Computed values

Crystal; Symmetry; System; Theory; Remark; Result; measured
La₅YO₉; P3m1; -; DFT (PBE); -; mean atomic volume 16.2 A^3/atom; -
Ga₂AlN₃; P3m1; P3m1 ordering, 17% unlike pairs; DFT (PBE); -; calculated smallest valence-to-conduction band gap at the same k-point 2.400 eV; Ga2AlN3 (alloy, P63mc): band gap 4.09 eV (film, photoluminescence peak)
Sn2GeSiO8; I-4; -; DFT (PBE); -; calculated band gap 2.02 eV; -
PbTe; P63/mmc; -3% biaxial strain in the (0001) plane; B3PW91; doubtful: the run may have ended in a false, metastable or unconverged electronic or spin state; calculated band gap 0.00 eV; unstrained PbTe (Fm-3m): band gap 0.32 eV (298 K)
Ru3Cu4Al3; Pm; at 2.5 GPa; DFT (LDA); -; electronic DOS in a window of about ±0.2 eV centered on the Fermi energy 0.492 states/eV per atom; -
ordered Sc₀.₂₅Ga₀.₂₅Al₀.₅N; Pm; (010) in-plane biaxial strain of +1.5%; revPBE; -; electron band mass 0.31 m_0; -
MnFeGe₂; P2₁; ε_[100] = +0.8%, uniaxial; DFT (PBE); -; calculated band gap 0.00 eV; -
MgLa; Pm3̄m; at the lattice parameters of MgY; DFT (PBEsol); -; "avg. NN distance r_NN 3.255 Å; ⟨d⟩ from the La site to its 8 NNs 3.255 Å"; -
HfZr₂SnO₈; P4̄m2; -; DFT (PBE); -; E_form -2.96 eV per atom; -
rock-salt RbH; -; -; PET-OMAD-S (machine-learned potential); -; "v_L (polycrystal) 3.155 km/s; polycrystalline shear wave velocity 1.815 km/s; Debye temperature from elastic constants 202.2 K"; -
B2 ScAg; Pm3̄m; -; DFT (LDA); -; "electronic DOS in a window of about ±0.2 eV centered on the Fermi energy 0.847 states/eV per atom; average band velocity magnitude at E_F 4.397 10⁵ m/s"; -
TiNbAlC; P3̄m1; ε_[0001] = +3.6%, uniaxial; DFT (r2SCAN); -; mean strain normal to the load axis -0.658 %; -
C15 LaNi₂; Fd3̄m; (111) in-plane biaxial strain of +1.5%; DFT (r2SCAN); -; wavenumber of the lowest-lying optical phonon at the Brillouin zone centre (negative if imaginary) 93.93 cm-1; -
ordered Sn₀.₇₅Ge₀.₂₅O; P2₁; (010) in-plane biaxial strain of -3%; DFT (r2SCAN); -; calculated band gap 1.57 eV; -
Ta2WN3; R32; -; SevenNet-l3i5 (machine-learned potential); -; "elastic stiffness constant C44 126.3 GPa; Poisson's ratio from the Hill-averaged bulk and shear moduli 0.297; v_L (polycrystal) 5.710 km/s; polycrystalline shear wave velocity 3.067 km/s; Debye temperature from elastic constants 465.8 K"; -
β-KBiS₂; -; -; DFT (PBE); -; "lattice parameter along the a axis 4.158 Å; c 22.34 Å; volumetric mass density 4.649 g cm⁻³; avg. NN distance r_NN 2.959 Å"; a = 4.13, c = 22.095 Å (293 K, synchrotron powder diffraction)